Simulation summary

Formula, Space group, System, Theory, Remark, Result, observed
AgMg2AlTe4, I-42m, at 1.5 GPa, HSE06, doubtful: two programs disagree under PBEsol, lattice constant c 12.33 Å, -
TiSiC2, P63mc, -4.5% biaxial strain in the (10-10) plane, r2SCAN, -, lattice constant c 9.900 Å; density 3.765 g/cm³; mean distance to the nearest neighbour 1.874 Å; shortest distance from Si to its first shell of neighbours 1.835 Å; longest distance from Si to its first shell of neighbours 1.958 Å; strain normal to the (10-10) plane 3.350 %, -
CaAgBiO4, I-4, -, PBEsol, doubtful, lattice constant c 10.16 Å, -
Mg2Sc2Cu, I4/mmm, -1.5% uniaxial strain along [100], r2SCAN, doubtful: two programs disagree under PBEsol, lattice constant c 19.49 Å, -
AlB2-type tantalum diboride, P6/mmm, +1.2% isotropic strain within the (10-10) plane, r2SCAN, -, lattice constant c 3.351 Å; density 12.09 g/cm³; mean distance to the nearest neighbour 1.993 Å; shortest distance from Ta to its first shell of neighbours 2.439 Å; longest distance from Ta to its first shell of neighbours 2.456 Å; strain normal to the (10-10) plane -0.616 %, "unstrained TaB2 (C32 (AlB2 type), P6/mmm): a = 3.098, c = 3.225 Å; unstrained TaB2 (P6/mmm): density = 12.38 g/cm³"
SiSeH2, Cm, -, rVV10, doubtful, lattice constant c 7.604 Å, -
CaAuZn2Si, I4mm, uniaxial [100] strain of -3.6%, r2SCAN, -, lattice constant c 11.18 Å; density 7.172 g/cm³; mean distance to the nearest neighbour 2.595 Å; shortest distance from Ca to its first shell of neighbours 3.116 Å; longest distance from Ca to its first shell of neighbours 3.615 Å; mean transverse strain 0.967 %, -
LiBeAs, P4/nmm, -3% biaxial strain in the (100) plane, PBEsol, -, lattice constant c 5.968 Å; density 3.751 g/cm³; mean distance to the nearest neighbour 2.363 Å; shortest distance from As to its first shell of neighbours 2.272 Å; longest distance from As to its first shell of neighbours 2.321 Å; strain normal to the (100) plane 0.589 %, "unstrained LiBeAs (P4/nmm): a = 3.749, c = 6.219 Å (X-ray diffraction); unstrained LiBeAs (ZrSiS type, P4/nmm): density = 3.41 g/cm³ (single crystal)"
RbAuC2, P42/mmc, -, HSE06, doubtful: two programs disagree under PBEsol, lattice constant c 8.381 Å, -
delafossite YCuO2, R-3m, uniaxial [11-20] strain of +2%, r2SCAN, -, lattice constant c 16.92 Å; density 4.950 g/cm³; mean distance to the nearest neighbour 1.925 Å; shortest distance from Y to its first shell of neighbours 2.277 Å; longest distance from Y to its first shell of neighbours 2.298 Å; mean transverse strain -0.480 %, "unstrained YCuO2 (delafossite, R-3m): a = 3.533, c = 17.136 Å"
CsRb2KS2, P-4m2, uniaxial [100] strain of +1.2%, r2SCAN, -, lattice constant c 7.772 Å; density 2.847 g/cm³; mean distance to the nearest neighbour 3.345 Å; shortest distance from K to its first shell of neighbours 3.299 Å; longest distance from K to its first shell of neighbours 3.338 Å; mean transverse strain -0.402 %, -
Cd2Zn4S3Se3, P3m1, +0.5% isotropic strain within the (10-10) plane, HSE06, -, lattice constant c 20.12 Å; density 4.836 g/cm³; mean distance to the nearest neighbour 2.442 Å; shortest distance from Zn to its first shell of neighbours 2.355 Å; longest distance from Zn to its first shell of neighbours 2.475 Å; strain normal to the (10-10) plane -0.448 %, -